[r2SCAN meta-GGA] In5PRu6 [#71]: density of states within about 0.4 eV of the Fermi level = 0.736 states/eV per atom
[vdW-DF3-opt1] Ga2In2Se3Te3 [P2/m] (remark: doubtful: it relaxed to a cell whose proportions differ from the given one's by over 8%): density of states within about 0.2 eV of the Fermi level = 0.324 states/eV per atom
[SevenNet-l3i5 (machine-learned potential)] Al6MnZn2 [#190]: volume = 15 Å³/atom
[r2SCAN+rVV10] Bi2GeSb2Se7 [#164]: density = 6.587 g/cm³, mean distance to the nearest neighbour = 2.839 Å, lattice constant a = 4.064 Å, lattice constant c = 22.68 Å, mean distance from the Se site to its first shell of neighbours = 2.905 Å
[HSE06 hybrid DFT] Ir3O8Si [#71], with the lattice vectors of Ir3RuO8: density of states within about 0.4 eV of the Fermi level = 0.279 states/eV per atom
[r2SCAN meta-GGA] CaLaGeSn [Amm2]: density of states within about 0.2 eV of the Fermi level = 0.626 states/eV per atom, mean Fermi velocity = 3.204 10⁵ m/s, shear modulus (Hill average) = 34.00 GPa, Young's modulus (Hill average) = 84.62 GPa, Poisson's ratio (Hill average) = 0.244, longitudinal speed of sound in a polycrystal = 4.327 km/s
[Stillinger-Weber (force field)] β-GaN, -1.6% uniaxial strain parallel to [110]: energy relative to the unstrained cell = 2.593 meV/atom, uniaxial stress, positive in tension = -4.576 GPa
[rMS-RPBEl] HfMo3S6Te2 [#156] (remark: doubtful: it includes the strain energy of another functional's geometry): formation energy = -0.7 eV/atom
[DSH] BaO2Zn [#152], biaxially strained by -0.8% in the (10-10) plane: calculated smallest direct gap = 5.201 eV
[r2SCAN meta-GGA] Ca4O6Ru [#167], -0.8% uniaxial strain parallel to [0001]: lattice constant a = 9.398 Å, lattice constant c = 11.00 Å, density = 4.230 g/cm³, mean distance to the nearest neighbour = 2.144 Å, shortest distance from O to its first shell of neighbours = 2.015 Å, longest distance from O to its first shell of neighbours = 2.015 Å
[HSEsol] Zr3Bi2Ga [Cmcm]: density of states within about 0.4 eV of the Fermi level = 0.570 states/eV per atom
[MACE-MPA-0 (machine-learned potential)] AlFe8Ti3 [#156] (remark: without LO-TO splitting): highest zone-center phonon frequency = 281 cm-1
[HSE06 hybrid DFT] orthorhombic FeSi2, biaxially strained by -1% in the (010) plane (remark: doubtful: two programs disagree under PBEsol): mean electron effective mass = 2.62 m_e
[DFT (PBEsol)] NbSe [#194]: bulk modulus = 166 GPa
[r2SCAN meta-GGA] BaF6Mo [#148]: spin polarisation near the Fermi level = 100 %, largest spin moment on one atom = 1.723 μB
[r2SCAN meta-GGA] GaInP2 [#160], R3m-ordered, unlike-pair fraction 25%: volume = 23 Å³/atom
[DFT (PBEsol)] LaMnP2V [#119], with the lattice vectors of SrVMnP2 (remark: doubtful): density of states within about 0.2 eV of the Fermi level = 0.776 states/eV per atom, spin polarisation near the Fermi level = 25.52 %, largest spin moment on one atom = 2.001 μB, magnetocrystalline anisotropy (positive for an easy axis) = 0.047 meV/atom, magnetocrystalline anisotropy per volume (positive for an easy axis) = 0.432 MJ/m³, orbital moment of the most magnetic element = 0.024 μB
[r2SCAN meta-GGA] LaMgPS [#166]: formation energy = -1.6 eV/atom
[HSE06 hybrid DFT] BiLaNa2S4 [#2], -3% uniaxial deformation along [001], cell otherwise fixed: calculated smallest direct gap = 3.439 eV
[B1WC] 36H-CSi: calculated band gap = 2.8 eV; vs measured: CSi (4H polytype, P63mc): band gap = 3.26 eV
[DFT (PBEsol)] Ag3Cu2Lu6Zn [#107]: density of states within about 0.4 eV of the Fermi level = 0.626 states/eV per atom, shear modulus (Hill average) = 34.32 GPa, Young's modulus (Hill average) = 90.57 GPa, elastic constant C11 = 135.1 GPa, elastic constant C12 = 45.56 GPa, elastic constant C13 = 69.30 GPa
[HSE06 hybrid DFT] As2Na2Th [#164]: volume = 26 Å³/atom
[M11-L] BNi4Si [#123]: density of states within about 0.2 eV of the Fermi level = 0.334 states/eV per atom
[HSE06 hybrid DFT] Cu2GaInS4 [#121], 6 GPa: calculated band gap = 1.7 eV